Calculated properties

With GGA-PBE, we obtain for SrPtZnGa [No. 160] a ΔE_f of -0.63 eV atom⁻¹.

Calculations on Ba₂RuNbO₆ [No. 123] (+3% equibiaxial strain in (110)) with HSE yield a largest local magnetic moment (spin contribution) of 0.828 Bohr magnetons.

With GGA-PBEsol, we obtain for RuCo₂Ni₂Si₁₀ [No. 107] (-1.5% equibiaxial strain in (001)) a theoretical electronic band gap of 0.00 eV.

With SevenNet-l3i5 (machine-learned potential), we obtain for B19 WIr [No. 51] a volume per atom of 15.2 A^3/atom. In experiments on it, the volume is 14.78 Å³/atom (diffraction).